Q: What does an estimate of Ce³⁺'s light (PBEsol ΔSCF and a learned potential's force constants) give for orthorhombic CaScBO4 (Pnma, orthorhombic)?
A: The predicted Stokes shift ΔS of the Ce³⁺ activator is 0.37 eV and the estimated FWHM of each of the two Ce³⁺ emission bands at 300 K is 252 meV.

Experiment gives NiB (Cmcm) a formation enthalpy of -46 kJ/mol (quoted from thermochemical reference data).
Q: What does r²SCAN give for NiB (Cmcm)?
A: The formation energy from the elements is -0.2 eV per atom.

Task: estimate the r²SCAN result for cubic ordered Rb0.5K0.5Pd2 (F-43m, cubic).
Answer: shear modulus G 31 GPa and E 82 GPa

Experiment gives FeNi3 (Pm-3m) an ordered moment of 2.75 μB (for Fe, neutron diffraction) and a saturation magnetisation of 1.265 T (Cu3Au (L1_2) type, ordered, 298 K).
Task: estimate the r²SCAN result for L12 FeNi3 (Pm-3m, cubic).
Answer: max. atomic moment 3.19 Bohr magnetons, J_s 1.43 T, abs(P(E_F)) 58 % and energetic preference for ferromagnetism over the lowest-lying alternative ordering 101 meV per magnetic atom